DFT results

1. rock-salt RbI, at 0.5 GPa: DFT (PBE) theoretical band gap Eg 3.70 eV [experiment: RbI (rocksalt, Fm-3m) at ambient pressure: band gap 6.1 eV]
2. stishovite (SiO2) (P42/mnm): CHGNet 0.3.0 (machine-learned potential) V/N 8.0 Å3/atom [experiment: volume 7.75 Å³/atom (diffraction)]
3. Cu₂Ni (Fm3̄m), on the lattice of NiPt2: r2SCAN meta-GGA highest spin moment of any atom 0.000 μ_B
4. Cu₃PSb (Pmm2): PET-MAD-S 1.6 (machine-learned potential) (remark: doubtful: it relaxed to a cell whose proportions differ from the given one's by over 8%) isotropic shear modulus μ (Hill approximation) 18.80 GPa, E_VRH 51.28 GPa
5. VOCl (Pmmn): rVV10 highest spin moment of any atom 1.495 μ_B [experiment: ordered moment 1.3 μB (for V, 2 K, neutron powder diffraction)]
6. TaScLi₂S₄ (P2/m): PET-OMAD-S (machine-learned potential) formation energy from the elements -1.48 eV per atom
7. Ir₂Ca (Fd3̄m), on the lattice of SrIr2: WC electronic density of states near the Fermi level (within about 0.2 eV) 1.044 states/eV per atom
8. defect chalcopyrite Ga₂CdSe₄: DFT (PBEsol) V/N 25.3 Å3/atom [experiment: volume 25.28 Å³/atom (diffraction)]
9. 2H β-GaSe, +1.2% biaxial strain in the (0001) plane: HSE06 hybrid DFT theoretical lowest direct bandgap 1.412 eV [experiment: unstrained GaSe (P63/mmc): smallest direct gap 1.97 eV (powder, diffuse reflectance)]
10. In₄Se₃S (Pm3̄m): DFT-LDA electronic density of states near the Fermi level (within about 0.2 eV) 0.509 states/eV per atom
11. AlPt₂ (P6₃/mmc): SevenNet-l3i5 (machine-learned potential) compression modulus 198 GPa
12. SnSeTe (P3m1): PBE+D3(BJ) V/N 27.2 Å3/atom
13. cubic perovskite TiPbO₃, started as Pmmm: r2SCAN meta-GGA (remark: doubtful: it includes the strain energy of another functional's geometry) total energy with respect to the I4/m structure 27.79 meV atom⁻¹
14. PtCo (Pm3̄m): DFT (PBEsol) (remark: doubtful) average band velocity magnitude at EF 2.347 10⁵ m/s, spin polarization P close to the Fermi level -86.84 %
15. Al₃GaSc₂N₆ (Cm), +2% biaxial strain in the (100) plane, other dimensions held: DFT (PBE) average electron effective mass 0.31 m_0
16. TaScBa₂O₆ (Pmm2), -2% biaxial strain in the (010) plane: B3LYP theoretical lowest direct bandgap 2.859 eV [experiment: unstrained TaScBa2O6 (Fm-3m): band gap 4.66 eV (powder, diffuse reflectance)]
17. NbTaC₂ (Fd3̄m): DFT (PBEsol) V/N 11.0 Å3/atom
18. CdSnSe₂, free-standing 2D crystal, +1.5% uniaxial strain along a shortest lattice vector: r²SCAN+D3(BJ) (remark: doubtful) ionisation energy 5.67 eV
19. W₂VTaS₈ (Pmm2): PBE+D3(BJ) electronic density of states near the Fermi level (within about 0.4 eV) 0.301 states/eV per atom, spin polarization P close to the Fermi level -13.10 %, highest spin moment of any atom 0.799 μ_B
20. gamma′-AlNi₃ (Pm3̄m): DFT-LDA formation energy from the elements -0.49 eV per atom [experiment: formation enthalpy -162 kJ/mol, or -0.4198 eV/atom (solution calorimetry)]
21. Co₄ZrSrAs₄ (C2/m), spins ferromagnetic: DFT (PBE) net spin moment 0.28 μB/atom
22. AlZn (R3̄m), +1% biaxial strain in the (0001) plane: PBE+D3 V/N 15.4 Å3/atom
23. CoMnC₂O₆ (R3̄): PET-OMat-S (machine-learned potential) (remark: not the ground state; without LO-TO splitting) highest optical phonon frequency at Γ 1377 cm⁻¹
24. perovskite SnCdO₃: r²SCAN+D3(BJ) (remark: doubtful: it includes the strain energy of another functional's geometry) formation energy from the elements -1.74 eV per atom
25. GeSi2O6 (C2): DFT (PBE) (remark: doubtful) direction-averaged hole mass mh (harmonic mean) 3.449 m_0
26. In₄N₃As (Amm2), +1% biaxial strain in the (010) plane: DFT (PBEsol) electronic density of states near the Fermi level (within about 0.2 eV) 0.125 states/eV per atom
27. B2 AlIr (Pm3̄m), at 1.5 GPa: DFT (PBEsol) V/N 13.3 Å3/atom
28. Ga₃FeLu₂ (P6₃/mmc): DFT (PBE) formation energy from the elements -0.50 eV per atom
29. NiLiO₂ (C2/m), at 10 GPa: DFT (PBEsol) V/N 7.7 Å3/atom
30. MoW₂O₉ (Cmmm), -1% biaxial strain in the (010) plane: DFT (PBE) V/N 15.0 Å3/atom
31. Al₂NP (R3m): DFT (PBE) formation energy from the elements -0.67 eV per atom
32. Mn₂LiF₅ (Cmcm): PBE+U formation energy from the elements -2.99 eV per atom